DFT results

Formula; Symmetry; System; Functional; Remark; Result; measured
PbPdO2; Imma; -; HSE06; -; calculated E_gap 0.87 eV; -
monoclinic Cu2SiS3; Cc; -; r²SCAN+rVV10; -; calculated E_gap 1.65 eV; band gap 2.56 eV (powder)
Cl–Si(NH)–O–Si–NH2 dimers at +2% strain; -; -; r²SCAN ΔSCF with a full core hole; -; "core-level shift (CLS) of N 1s -0.26 eV; Si 2p binding energy shift of the right atom 1.37 eV"; -
NiSi₃As; P-3m1, trigonal; -; r2SCAN; -; "formation energy with respect to competing phases 30 meV/atom; density of states at the Fermi level 0.12 per eV per atom"; -
AlTlSi₂P₄; P-42m, tetragonal; -; r²SCAN+rVV10; -; magnetization M 0.00 Bohr magnetons per atom; -
PrNiGe2; Cmcm; -; r2SCAN; -; formation enthalpy -0.78 eV atom⁻¹; -
GaP containing 10^19.5 Zn atoms/cm³, grown at 620 °C and anion richness 0.55 (0 = anion-poor, 1 = anion-rich); -; -; VASP (PBEsol with hybrid band edges); -; "log10 p (cm^-3) 18.54; thermal ionisation energy of the acceptor 0.0451 eV; supersaturation in energy terms 0.0773 eV"; -
CsLiPt3Ga2; P-4m2; (001) surface; PBE; -; surface energy 0.03 J/m^2; -
SmPd2Au3; Imm2; -; r2SCAN; -; "ρ 14.13 g/cm^3; formation energy with respect to competing phases -55 meV/atom; density of states at the Fermi level 0.20 per eV per atom"; -
InAs doped to 10^18.6 cm⁻³ with zinc, grown at 400 °C in 10^−2.5 bar of hydrogen with the anion chemical potential a fraction 0.5 of the way from the anion-poor to the anion-rich limit, and subsequently annealed at 375 °C; -; -; VASP (PBEsol); in holes, at the solubility limit; log10 of the doping limit in cm⁻³ 20.07; -
thallium indium fluoride (TlInF₆); R-3, rhombohedral; -; HSE06; -; calculated direct band gap 4.60 eV; -
KNaCo2O4; I-4; -; r²SCAN+U; -; volume per atom 13.8 Å^3/atom; -
Al₄SrLiO₆N; P31c, trigonal; -; r2SCAN; -; volume per atom 11.7 Å^3/atom; -
SnS containing 10^17.5 Na atoms/cm³, grown at 350 °C and anion richness 1 (0 = anion-poor, 1 = anion-rich); -; -; VASP (PBEsol with hybrid band edges); in holes, at the solubility limit; log10 of the doping limit in cm⁻³ 19.86; -
intermetallic Ba₃Pd₂Ag₂; Immm, orthorhombic; -; r2SCAN; -; formation enthalpy -0.42 eV atom⁻¹; -
Th₅Zn₂As₂N₆; P-3m1, trigonal; -; r2SCAN; -; formation enthalpy -1.54 eV atom⁻¹; -